| formula | symmetry | case | method | remark | result | experiment |
|---|---|---|---|---|---|---|
| MgZn3O4 | I-42m | +3% biaxial strain in the (100) plane, other dimensions held | DFT (PBE) | - | wavenumber of the lowest-lying optical phonon at the Brillouin zone centre (negative if imaginary) 135.8 cm^-1 | - |
| Sc2Te3 | - | sheet | DFT (PBEsol) | - | ionization potential (IP) 5.2 eV | - |
| t-hafnium oxide | - | (110) in-plane biaxial strain of -1% | CHGNet 0.3.0+D3(BJ) (machine-learned potential) | - | wavenumber of the lowest-lying optical phonon at the Brillouin zone centre (negative if imaginary) -98.11 cm^-1 | - |
| Sc<sub>5</sub>Ga<sub>2</sub>N<sub>7</sub> | No. 166 | - | DFT (PBE) | - | density ρ 4.973 g/cm3; ⟨d<sub>NN</sub>⟩ 2.217 Å; a-axis lattice constant 3.166 Å; unit-cell edge length c 53.35 Å; mean distance between the gallium site and the 6 closest atoms 2.185 Å | - |
| Hf<sub>3</sub>NbC<sub>4</sub> | No. 221 | - | DFT (PBEsol) | - | calculated E<sub>gap</sub> 0.0 eV | - |
| Cs<sub>2</sub>Pb<sub>2</sub>ClBr<sub>5</sub> | No. 42 | - | DFT (PBEsol) | - | mean atomic volume 38 Å³/atom | - |
| cubic strontium titanate | No. 221 | pressure: 1.5 GPa | DFT (PBEsol) | without LO-TO splitting | top zone-centre optical mode 542 cm^-1 | SrTiO3 (cubic perovskite, Pm-3m) at ambient pressure: highest zone-centre phonon 546 cm⁻¹ (earlier experimental reports) |
| Ni<sub>4</sub>SiGe<sub>3</sub> | No. 6 | - | PET-OMAD-S (machine-learned potential) | - | mean atomic volume 13 Å³/atom | - |
| zinc-blende gallium arsenide | No. 216 | uniaxial strain ∥ [001]: -3% | MACE-MPA-0 (machine-learned potential) | - | elastic strain energy 3.987 meV per atom; stress along the uniaxial loading direction (positive for tension) -1.757 GPa | - |
| Ge2O8SnTi | Cmmm, no. 65 | - | HSE06 hybrid DFT | - | calculated min. direct gap 3.769 eV | - |
| BaTiTe<sub>2</sub>H<sub>2</sub> | No. 25 | (100) in-plane biaxial strain of +1.5% | DFT (PBE) | - | wavenumber of the lowest-lying optical phonon at the Brillouin zone centre (negative if imaginary) 60.81 cm^-1 | - |
| rock-salt scandium nitride | No. 225 | - | AM05 | - | bulk elastic modulus 212 GPa | bulk modulus 221 GPa (powder, synchrotron XRD in a diamond anvil cell to 53.9 GPa) |